{"formula": "TiAg2Cs2Te4", "sg": "C222", "xc": "HSE06", "remark": "doubtful", "hole mass (harmonic mean over directions) [m_e]": 0.712}
{"formula": "MgAg2SiS4", "sg": "I-42m", "xc": "PBEsol", "shear modulus (Hill average) [GPa]": 17.89, "Young's modulus (Hill average) [GPa]": 49.33, "elastic constant C11 [GPa]": 83.88, "elastic constant C12 [GPa]": 61.10, "elastic constant C13 [GPa]": 59.09}
{"formula": "sinoite (disilicon dinitride oxide)", "xc": "PET-OMAD-S (machine-learned potential)", "volume [Å³/atom]": 12, "lab value": "volume = 11.81 Å³/atom (diffraction)"}
{"formula": "RbScO2", "sg": "R-3m", "xc": "GW (G0W0@HSE06)", "calculated smallest direct gap [eV]": 3.083}
{"formula": "AlZnSm2", "sg": "P4/mmm", "case": "keeping the Sm2ZnIn lattice", "xc": "PBEsol", "density of states within about 0.2 eV of the Fermi level [states/eV per atom]": 4.312, "mean Fermi velocity [10⁵ m/s]": 0.681, "spin polarisation near the Fermi level [%]": 84.77, "largest spin moment on one atom [μB]": 5.692}
{"formula": "Co6GdLaB4", "sg": "P6/mmm", "xc": "r²SCAN", "remark": "doubtful", "formation energy [eV/atom]": -0.3}
{"formula": "Al2In2PAs3", "sg": "P-4m2", "case": "-1% biaxial strain parallel to (110)", "xc": "HSE06", "volume [Å³/atom]": 25}
{"formula": "FeSi-type AlPt", "xc": "PBEsol", "remark": "without LO-TO splitting", "highest zone-center phonon frequency [cm-1]": 345}
{"formula": "Y4Te3Se2S2", "sg": "C2", "xc": "TM", "remark": "doubtful: the cell and its end members may not have kept one structure", "energy of mixing from Y4Te3S4 and Y4Te3Se4 in the C2/m structure [meV/atom]": 12.32}
{"formula": "ZnHg2Mg2S5", "sg": "R3m", "xc": "HSE06", "formation energy [eV/atom]": -0.9}
{"formula": "KSmTe2", "sg": "R-3m", "xc": "BEEF-vdW", "calculated band gap [eV]": 0.0}
{"formula": "CaBa2SeO6", "sg": "Fm-3m", "xc": "PET-OMAD-S (machine-learned potential)", "remark": "without LO-TO splitting", "highest zone-center phonon frequency [cm-1]": 703}
{"formula": "HgZnSe2", "sg": "P3m1", "xc": "PBEsol", "formation energy [eV/atom]": -0.4}
{"formula": "MoHfN", "sg": "P4/nmm", "xc": "PBEsol", "lowest optical phonon at the zone centre (negative if imaginary) [cm⁻¹]": 122.1, "resistivity from phonons at 300 K (in the basal plane) [μΩ cm]": 15.96, "resistivity from phonons at 300 K (along c) [μΩ cm]": 17.95, "electron-phonon coupling constant λ": 0.433, "electrons' mean free path at 300 K [nm]": 7.978}
{"formula": "Zr4P3N", "sg": "Pm-3m", "xc": "PET-OMAD-S (machine-learned potential)", "shear modulus (Hill average) [GPa]": 69.94, "Young's modulus (Hill average) [GPa]": 181.3, "highest zone-centre vibration of the computed cell [cm⁻¹]": 409.6, "Poisson's ratio (Hill average)": 0.296, "longitudinal speed of sound in a polycrystal [km/s]": 6.376, "transverse speed of sound in a polycrystal [km/s]": 3.433}
{"formula": "tin ditelluride (SnTe2)", "sg": "P6_3/mmc", "xc": "vdW-DF3-opt2", "remark": "doubtful", "lowest optical phonon at the zone centre (negative if imaginary) [cm⁻¹]": -32.75}
{"formula": "Cs2SeF4Cl2", "sg": "I4/m", "xc": "TPSS", "hole mass (harmonic mean over directions) [m_e]": 3.812}
{"formula": "SrSnBr6", "sg": "Fm-3m", "xc": "PBEsol", "remark": "without LO-TO splitting", "highest zone-center phonon frequency [cm-1]": 198}
{"formula": "NbNi5", "sg": "F-43m", "case": "at 2 GPa", "xc": "r2SCAN+rVV10", "density of states within about 0.2 eV of the Fermi level [states/eV per atom]": 0.714}
{"formula": "Pd2PtSc", "sg": "P4/mmm", "xc": "MACE-MPA-0 (machine-learned potential)", "elastic constant C44 [GPa]": 82.38, "Poisson's ratio (Hill average)": 0.313, "longitudinal speed of sound in a polycrystal [km/s]": 4.589, "transverse speed of sound in a polycrystal [km/s]": 2.394, "elastic Debye temperature [K]": 314.2}
{"formula": "Fr2Ag5AuS4", "sg": "C2/m", "xc": "PBEsol", "bulk modulus [GPa]": 13}
{"formula": "hcp titanium", "case": "-2.4% biaxial strain parallel to (10-10)", "xc": "EAM (force field)", "lowest optical phonon at the zone centre (negative if imaginary) [cm⁻¹]": 136.2}
{"formula": "Ba5Sb2OTe", "sg": "P4/mmm", "xc": "PBEsol", "remark": "without LO-TO splitting", "highest zone-center phonon frequency [cm-1]": 227}
{"formula": "MgCu2SiSeTe3", "sg": "Cm", "xc": "HSE06", "density [g/cm³]": 5.026, "mean distance to the nearest neighbour [Å]": 2.468, "lattice constant a [Å]": 8.528, "lattice constant b [Å]": 8.567, "lattice constant c [Å]": 7.151, "β of the conventional cell [°]": 125.8}